crystal  symmetry  case  functional  remark  result  lab value
cotunnite HfO<sub>2</sub>  Pnma  at 4.5 GPa  PBE  -  longest O–neighbour distance in the first coordination sphere 2.270 angstrom; ΔV/V<sub>0</sub> -1.879 %  -
Zn<sub>3</sub>CdTe<sub>4</sub>  Cm  -  PBEsol  -  minimum distance from Cd to its nearest neighbors 2.774 angstrom; longest Cd–neighbour distance in the first coordination sphere 2.795 angstrom  -
HgCdSTe  P3m1  -1.5% biaxial strain in the (0001) plane, other dimensions held  SevenNet-l3i5 (machine-learned potential)  without LO-TO splitting  highest-frequency Γ mode without LO–TO splitting 250 1/cm  -
ScAlO3  Cm  -  mBJ  doubtful  hole conductivity effective mass (directional harmonic mean) 3.760 m_0  -
NaH<sub>6</sub>SO<sub>6</sub>F  R3  -  LDA  -  hole conductivity effective mass (directional harmonic mean) 5.133 m_0  -
CuCoSbP  P3m1  +2% biaxial strain in the (11-20) plane, other dimensions held  PBE  -  mean nearest-neighbour (NN) spacing 2.394 angstrom; minimum distance from Co to its nearest neighbors 2.281 angstrom; longest Co–neighbour distance in the first coordination sphere 2.623 angstrom  -
wurtzite GaP  -  -  PBEsol  -  mean atomic volume 20.6 Å^3/atom  GaP (F-43m): volume 20.24 Å³/atom (diffraction)
Hf2S  P63/mmc  +0.75% biaxial strain in the (11-20) plane  PET-MAD-S 1.6 (machine-learned potential)  -  mean atomic volume 19.6 Å^3/atom  -
LaAl6  P4/nbm  -  MACE-MPA-0 (machine-learned potential)  -  lowest optical phonon frequency at Γ (imaginary shown as negative) 38.54 1/cm  -
4H-ZnS  -  -  PBE+D3(BJ)  doubtful: it includes the strain energy of another functional's geometry  total energy with respect to the P3m1 structure 1.06 meV/atom  -
Zn<sub>2</sub>GeHfO<sub>6</sub>  R3  -0.8% biaxial strain in the (0001) plane  PET-OMat-S+D3(BJ) (machine-learned potential)  -  elastic strain energy 1.693 meV/atom; mean biaxial stress (tension positive) -3.097 GPa  -
BiLiSe<sub>2</sub>  P4mm  -  PBE  -  lowest optical phonon frequency at Γ (imaginary shown as negative) 48.40 1/cm  -
Ge2SiN4  I-42d  -  LDA  doubtful  hole conductivity effective mass (directional harmonic mean) 1.405 m_0  -
TiO<sub>2</sub>  Fd-3m  -2.4% biaxial strain in the (001) plane  LAK  -  computed energy band gap 3.79 eV  unstrained TiO2 (phase not stated): band gap 3.3 eV
Co<sub>6</sub>NbTa  P-6m2  -  PBEsol  -  unit-cell edge length a 5.098 angstrom; c-axis lattice parameter 4.093 angstrom; D<sub>calc</sub> 11.31 g/cm3; mean nearest-neighbour (NN) spacing 2.448 angstrom  -
ScCuF<sub>4</sub>  R-3m  -  PBE  -  electron band mass 0.62 m_0  -